compound & symmetry & case & functional & result & measured \\
\hline
C3Si2 & R3m & -1% biaxial strain in the (11-20) plane & GFN1-xTB (tight binding) & mean atomic volume 10.1 Å^3/atom & - \\
Ba3Ru2CoO9 & P-3m1 & - & PBE+U & highest spin moment of any atom 2.750 Bohr magnetons & - \\
GeSi2N4 & Cc & biaxially strained by -2% in the (001) plane & HSE06@PBE & calculated minimum direct band gap 5.030 eV & - \\
NiAs-type beryllium selenide & - & - & r²SCAN & Voigt–Reuss–Hill shear modulus 19.78 GPa; Hill-averaged Young's modulus 55.42 GPa; energy relative to zinc blende 566.9 meV/atom; ν_VRH 0.401 & - \\
TiTaO4 & I-4m2 & uniaxial [100] strain of +2%, laterally clamped & MACE-MPA-0 (machine-learned potential) & E(ε) − E(0) 3.381 meV/atom; σ_uniaxial (tensile > 0) 4.362 GPa & - \\
thallium arsenic selenide (Tl3AsSe3) & R3m & - & HSEsol & calculated bandgap 1.22 eV & band gap 1.3 eV \\
SnGeSe4 & - & isolated sheet, +2.4% in-plane biaxial strain & GGA-PBE & electron affinity 5.67 eV & - \\
Ba2LaTaO6 & C2/m & biaxially strained by +1% in the (001) plane & PBEsol0 & calculated bandgap 5.75 eV & - \\
hexagonal diamond Si & P63/mmc & - & GGA-PBE & bulk elastic modulus 88 GPa & Si (Fd-3m): bulk modulus 97.7 GPa \\
Mn3Co3GaSn & P4mm & - & optB86b-vdW & N(E) within ~0.2 eV of EF 1.064 states/eV per atom; spin polarization near EF -7.58 %; highest spin moment of any atom 2.669 Bohr magnetons & - \\
In3Cu5O4 & Cm & - & rev-vdW-DF2 & cell length a 5.988 Å; unit cell dimension b 6.260 Å; c 10.33 Å; theoretical density 6.231 g/cm^3; average nearest-neighbor distance 1.935 Å; angle between the a and c axes of the conventional cell 90.76 degrees & - \\
MgZn3O4 & Amm2 & uniaxial strain ∥ [010]: -0.8% & HSE06@PBE & calculated bandgap 2.98 eV & MgZn3O4 (alloy, P63mc): band gap 3.83 eV (film, optical absorption) \\